When the nickel zinc antimonide Ni$_{12}$ZnSb$_{3}$ (space group #123) is calculated with HSE06, the energy of formation is -0.1 eV/atom. We ran r2SCANh on Na at the Sr position in strontium yttrium oxide SrY$_{2}$O$_{4}$ (space group #63) (10% Na substitution) (remark: doubtful: the cell isn't fully relaxed) and found that its calculated widest gap near the Fermi level is 4.231 eV, its calculated gap between filled and empty levels is 0.000 eV, its net spin moment of the cell is 1 μB and its largest spin moment on one atom is 0.068 μB. Measurements on undoped SrY2O4 (Pnma) find a band gap of 6.1 eV (vacuum-ultraviolet reflectance). When the (100) facet of sodium tantalum sulfide Na$_{3}$TaS$_{4}$ (space group #121) (15.4 Å thick film) is calculated with HISS, the electron affinity is 3.2 eV. When the cesium rubidium manganese iodide CsRbMnI$_{6}$ (space group #216) is calculated with PET-OMat-S (machine-learned potential), the shear modulus (Hill average) is 5.73 GPa, the Young's modulus (Hill average) is 14.64 GPa, the highest zone-centre vibration of the computed cell is 203.4 cm⁻¹, the energy of mixing from Rb2MnI6 and Cs2MnI6 in the Fm-3m structure is 0.860 meV/atom and the Poisson's ratio (Hill average) is 0.277.